rSCAN predicts that triclinic Cu1 Li1 Mg1 S1 Si1 Te3 in P1, triclinic (remark: doubtful: it includes the strain energy of another functional's geometry) has a heat of formation of -0.65 eV per atom.

EAM (force field) gives orthorhombic intermetallic Ta$_6$W$_5$Co in Immm, orthorhombic a G$_{VRH}$ of 87.94 GPa, a VRH-averaged elastic modulus E of 232.4 GPa, a Hill-averaged Poisson ratio of 0.321, a polycrystalline longitudinal elastic wave velocity v$_l$ of 4.394 km s⁻¹, a polycrystalline transverse sound velocity of 2.255 km s⁻¹ and a Debye characteristic temperature from elastic data of 295.3 K.

SCAN predicts that wurtzite InSb (under uniaxial strain of -2.4% in the [0001] direction) has an E(ε) − E(0) of 5.879 meV per atom and a stress along the uniaxial loading direction (positive for tension) of -2.026 GPa.

mBEEF gives rhombohedral BaCa$_2$Sc$_4$O$_9$ (barium calcium scandium oxide) in R$\bar{3}$m, rhombohedral a mean atomic volume of 14.1 Å³/atom.

DFT-LDA predicts that orthorhombic As1 B4 P1 Sb2 in Amm2, orthorhombic (at p = 1 GPa) has a mean atomic volume of 14.9 Å³/atom.

MS-PBEl predicts that ZrTaTi2V2Ru2 in P-4m2 (remark: doubtful: it includes the strain energy of another functional's geometry) has a heat of formation of -0.34 eV per atom.

optPBE-vdW predicts that brookite TiO2 in Pbca has an electron band mass of 1.37 m_0. In experiments on TiO2 (anatase, I41/amd), the electron mass is 1 m_e (smallest effective mass, slightly oxygen-deficient).

r2SCAN meta-GGA gives AlWTiHf2N5 in Imm2 (+2% uniaxial strain along [010], other dimensions held) a near-Fermi-level density of states (DOS, window half-width ≈ 0.2 eV) of 0.365 states/eV per atom, an E(ε) − E(0) of 6.955 meV per atom and a stress along the uniaxial loading direction (positive for tension) of 10.74 GPa.

rVV10 gives triclinic C$_6$H$_{14}$CuN$_4$O$_{12}$ in P$\bar{1}$, triclinic a maximum site-projected spin moment of 0.663 μB.

r2SCAN meta-GGA predicts that Cu4CdSi2S7 in C2 has a calculated energy gap of 1.56 eV.

r2SCAN meta-GGA predicts that orthorhombic YGe$_3$ (yttrium germanide) in Cmcm, orthorhombic (at p = 4 GPa) has a lattice parameter along the a axis of 3.949 angstrom, a b-axis lattice constant of 20.75 angstrom, a length of lattice vector c of 3.855 angstrom, a volumetric mass density of 6.450 g cm⁻³, an average nearest-neighbor distance of 2.576 angstrom and a minimum distance from Y to its nearest neighbors of 2.915 angstrom.

BLYP predicts that SrLaVO4 in I4mm has a near-Fermi-level density of states (DOS, window half-width ≈ 0.4 eV) of 0.292 states/eV per atom, a spin polarization near the Fermi level of 83.15 % and a maximum site-projected spin moment of 1.645 μB.

DFT-LDA gives hexagonal Cu$_6$Pd$_2$BiSb (copper palladium bismuth antimonide) in P$\bar{6}$m2, hexagonal (remark: doubtful) a near-Fermi-level density of states (DOS, window half-width ≈ 0.2 eV) of 0.347 states/eV per atom.

revTPSS gives trigonal SrRuFeO$_6$ (strontium ruthenium iron oxide) in P$\bar{3}$1m, trigonal (remark: not the ground state) a near-Fermi-level density of states (DOS, window half-width ≈ 0.4 eV) of 0.415 states/eV per atom, a spin polarization near the Fermi level of -23.32 % and a maximum site-projected spin moment of 2.224 μB.

DFT (PBEsol) predicts that cubic ordered CdTe$_{0.75}$S$_{0.25}$ in Pm$\bar{3}$m, cubic has a mean atomic volume of 25.4 Å³/atom.

DFT (PBEsol) gives B2 HfRu in Pm$\bar{3}$m, cubic (under uniaxial strain of +3% in the [111] direction) a calculated energy gap of 0.00 eV.

HSE06 hybrid DFT gives tetragonal Sc$_2$FeZn$_4$Ge$_2$ (scandium iron zinc germanide) in I4/mmm, tetragonal a heat of formation of -0.36 eV per atom.

PET-MAD-S 1.6 (machine-learned potential) gives monoclinic Ge1 S4 Sc2 in C2/m, monoclinic (remark: without LO-TO splitting) a highest-frequency Γ mode without LO–TO splitting of 324 cm^-1.

optPBE-vdW gives Mg4SeSTe2 in Aem2 a mean atomic volume of 29.3 Å³/atom.

r²SCANh predicts that PbCu3InS4 in Ama2 (on the lattice of BaCu3InS4) has a strong-absorption edge at α = 10 × 10⁴ cm⁻¹ of 2.286 eV, an optical reflectivity at a wavelength of 589 nm of 31.58 %, a refractive index at 589 nm of 3.537, an imaginary part of the refractive index at 589 nm of 0.307, a refractive index at 193 nm of 2.186 and an imaginary part of the refractive index at 193 nm of 1.948.

SOGGA11 predicts that orthorhombic Cu1 Ge2 S1 Se2 in Imm2, orthorhombic has a heat of formation of -0.19 eV per atom.

rSCAN gives tetragonal intermetallic TiFePtNi in P4mm, tetragonal a net spin moment of 0.71 μB per atom.

r2SCAN meta-GGA gives β-MgMoO$_4$ ((001)-plane biaxial strain: -1.5%) a mean atomic volume of 13.1 Å³/atom. In experiments on unstrained MgMoO4 (C2/m), the volume is 13.23 Å³/atom (293 K, diffraction).

rVV10 predicts that orthorhombic Br1 H3 Pb1 in Cmc2$_1$, orthorhombic has a mean atomic volume of 18.9 Å³/atom.